## STeW (P-3m1, trigonal)
r²SCAN+rVV10 results
calculated E$_g$^dir: 1.654 eV

## S$_4$Tl$_2$ZnZr (C2/m, monoclinic), +1% biaxial strain parallel to (001)
HSE06@PBE results
calculated E$_g$^dir: 2.051 eV

## AuCuAl2O4 (P-6m2), at 9 GPa
LDA results
calculated E$_g$^dir: 1.811 eV

## ordered Sn$_{0.5}$Ge$_{0.5}$O$_2$ (Cmmm, orthorhombic)
TPSS results
calculated E$_g$^dir: 0.880 eV

## ScLiH2F2 (R3m)
optB88-vdW results
calculated E$_g$^dir: 3.127 eV

## CsCl-type RbI (Pm-3m)
GLLB-SC results
calculated E$_g$^dir: 6.718 eV
lab value: RbI (Fm-3m): band gap 6.24 eV (from Wannier series limit, n=1 and 2 lines, optical exciton series)

## C$_2$HfSi (P3m1, trigonal)
GGA-PBE results
calculated E$_g$^dir: 0.687 eV

## MoS$_5$Zr (Pm, monoclinic), at a pressure of 4 GPa
GFN1-xTB (tight binding) results
remark: doubtful: the gap is so narrow that the bands may be crossed or inverted
calculated E$_g$^dir: 0.315 eV

## wurtzite CdS (P63mc), +1% biaxial strain in the (0001) plane
r²SCAN results
calculated E$_g$^dir: 1.387 eV
lab value: unstrained CdS (P63mc): band gap 2.58 eV (at 1.3 K)

## Al$_2$LaLuO$_6$ (I-42m, tetragonal)
HSE06@PBE results
calculated E$_g$^dir: 5.584 eV

## In3GaAl2N6 (Cm), +1.2% biaxial strain in the (001) plane
r²SCAN results
calculated E$_g$^dir: 1.291 eV

## Cd$_2$Te$_3$Zn (I-4m2, tetragonal)
PBE+D3(BJ) results
calculated E$_g$^dir: 0.819 eV

## ordered Ge$_{0.5}$Si$_{0.5}$O$_2$ (C222$_1$, orthorhombic), -1% biaxial strain parallel to (010)
LDA results
calculated E$_g$^dir: 4.242 eV

## GeSb2Te4, sheet, on the lattice of SnSb2Te4
HSE06@PBE results
calculated E$_g$^dir: 1.169 eV

## AlO$_3$Sc (R3m, rhombohedral), ε_[11-20] = +2%, uniaxial
GW (G0W0 from PBE) results
calculated E$_g$^dir: 6.349 eV

## demicheleite-(Br) (BiBrS), +3% biaxial strain parallel to (100)
HSE06@PBE results
calculated E$_g$^dir: 2.655 eV
lab value: BiBrS (Pnma): smallest direct gap 1.97 eV (nanostructure, diffuse reflectance)